First-principles data

As measured, unstrained CuGaS2 (I-42d) has a volume of 18.72 Å³/atom (diffraction). Calculations on copper gallium disulfide [No. 156] (biaxial ε∥ = -2%, (0001) plane) with PBE+D3 yield a volume per atom of 19 Å³/atom.
Calculations on InAlS3 [No. 161] (biaxial ε∥ = -1%, (0001) plane) with SevenNet-0 (machine-learned potential) yield a volume per atom of 20 Å³/atom.
Experimentally, LaAlO3 (R-3c) at ambient pressure has a volume of 11.05 Å³/atom (diffraction). Calculations on rhombohedral LaAlO3 [R-3c] (at 6 GPa) with PBE+D3 yield a volume per atom of 11 Å³/atom.
Calculations on Fe8Co7Ni [No. 123] with PBE yield a volume per atom of 12 Å³/atom.
Calculations on HfSnO4 [Cmmm] with SevenNet-0 (machine-learned potential) yield a volume per atom of 13 Å³/atom.
Calculations on In2GaAl3N6 [No. 156] with PET-OMAD-S+D3(BJ) (machine-learned potential) yield a volume per atom of 10 Å³/atom.
Calculations on Ta2WMoSe8 [P3m1] with PBE+D3(BJ) yield a volume per atom of 21 Å³/atom.
With PBE, we obtain for PrNi10Ge2 [No. 129] a volume per atom of 13 Å³/atom.
Calculations on ScNbC2 [R-3m] (+0.5% biaxial strain in the (0001) plane) with PBE yield a volume per atom of 12 Å³/atom.
Calculations on Co6Pd [No. 164] with PBEsol yield a volume per atom of 11 Å³/atom.
Measurements on Tl3AsSe3 (R3m) find a volume of 28.50 Å³/atom (diffraction). Calculations on thallium arsenic selenide [No. 160] with LDA yield a volume per atom of 26 Å³/atom.
With PET-OMat-S (machine-learned potential), we obtain for NbNiSi2 [Pmm2] a volume per atom of 14 Å³/atom.
With PBE, we obtain for half-Heusler DyPtBi (biaxial ε∥ = +0.5%, (001) plane) a volume per atom of 26 Å³/atom.
With PBEsol, we obtain for Mn3Ni3Sn2 [Amm2] (-2.4% biaxial strain in the (001) plane) a volume per atom of 13 Å³/atom.
Experimentally, HgS (F-43m) has a volume of 25.05 Å³/atom (diffraction). Calculations on mercuric sulfide [No. 186] with PBEsol yield a volume per atom of 26 Å³/atom.
Calculations on ZrTiS4 [No. 115] (at 4 GPa) with LDA yield a volume per atom of 18 Å³/atom.